DFT (r2SCAN) predicts that NaO6PrTc2 (Pmn2_1) has a largest altermagnetic splitting of 0.14 eV, a mean altermagnetic splitting of 0.014 eV and a lead of the best altermagnetic order over the best other of 60.9 meV per magnetic atom. hybrid DFT (HSE06) gives Al2As2Ca5S5 (P3m1) a calculated least direct gap of 2.61 eV. r2SCAN+D4 predicts that monochlorosilane (Cmc2_1) has a calculated least direct gap of 6.07 eV. r2SCAN+rVV10 gives BiKLi2 (Fm-3m) a volume of 24.3 Å³ per atom. hybrid DFT (HSE06) predicts that thallium hexafluorogermanate (P-3m1) has a calculated least direct gap of 6.28 eV, a density of 6.41 g/cm³ and an energy above competing phases of 5 meV/atom. r2SCAN+rVV10 predicts that Cl7H3N2Si3 (P1) has a density of 1.86 g/cm³, an energy above competing phases of 57 meV/atom and a cohesive energy of 3.82 eV/atom. DD-RSH-CAM gives AlF6Li2Na (P4_2/n) a calculated excess of the least direct gap over the band gap by DD-RSH-CAM of 0.12 eV. DD-r2SCANH with spin-orbit coupling predicts that Zr3N2Se2Br2 (P-3m1) has a calculated band gap of 0.88 eV. hybrid DFT (HSE06) gives Hg2TaBr6 (P-1) a calculated least direct gap of 1.94 eV. hybrid DFT (HSE06) predicts that Lu5Na2O10Rb3 (P-1) has a calculated band gap of 4.83 eV. DFT (r2SCAN) gives F6InMo (Imma) a bulk modulus of 42 GPa, a shear modulus of 22 GPa and a Young's modulus of 56 GPa. DFT (r2SCAN) gives GdZn2 (Imma) a formation energy of -0.40 eV per atom. DFT-PBE gives LiI (Fddd) a volume of 39.7 Å³ per atom. When LiI (Fm-3m) is measured, the volume is 27.00 Å³/atom (diffraction). r2SCAN+rVV10 gives Br2CCu2O3 (P2/c) a net magnetic moment of 0.00 μB per atom. DFT (r2SCAN) gives H6Mg2Mn (I4/mmm) a largest atomic moment of 0.78 μB, a magnetisation of 0.17 T, a size of the spin polarisation at Fermi level of 100 % and a lead of parallel spins over the best other order of 20 meV per magnetic atom. r2SCAN+rVV10 predicts that monoclinic NiSe5Ta2 has a net magnetic moment of 0.00 μB per atom. rev-vdW-DF2 gives BaGeBr6 (R-3) a formation energy of -1.09 eV per atom. r2SCAN+rVV10 gives lithium tetraiodoindate (I-4) a volume of 39.8 Å³ per atom. In the lab, LiInI4 (P21/c) shows a volume of 40.04 Å³/atom (diffraction). r2SCAN+rVV10 predicts that LaS4Y (P2_1) has a net magnetic moment of 0.00 μB per atom. DFT-PBE predicts that TlBr (P-6m2) has a net magnetic moment of 0.00 μB per atom. r2SCAN+U predicts that FeOF (P4/mbm) has a net magnetic moment of 0.00 μB per atom. the learned potential PET-OMat, at its own relaxed structure and not DFT's gives NdRh6PbB2 (Fm-3m) a volume, as a learned potential alone relaxes it of 15.04 Å³ per atom, a formation energy, as a learned potential alone relaxes it of -0.429 eV per atom and an energy above rivals, as a learned potential alone relaxes it of 36 meV per atom. DFT (r2SCAN) gives F4Lu2NaO4Ta (I-42m) a net magnetic moment of 0.00 μB per atom. DFT (r2SCAN) gives Yb2CuAgSb2 (P3m1) (no spin) a bulk modulus of 64 GPa.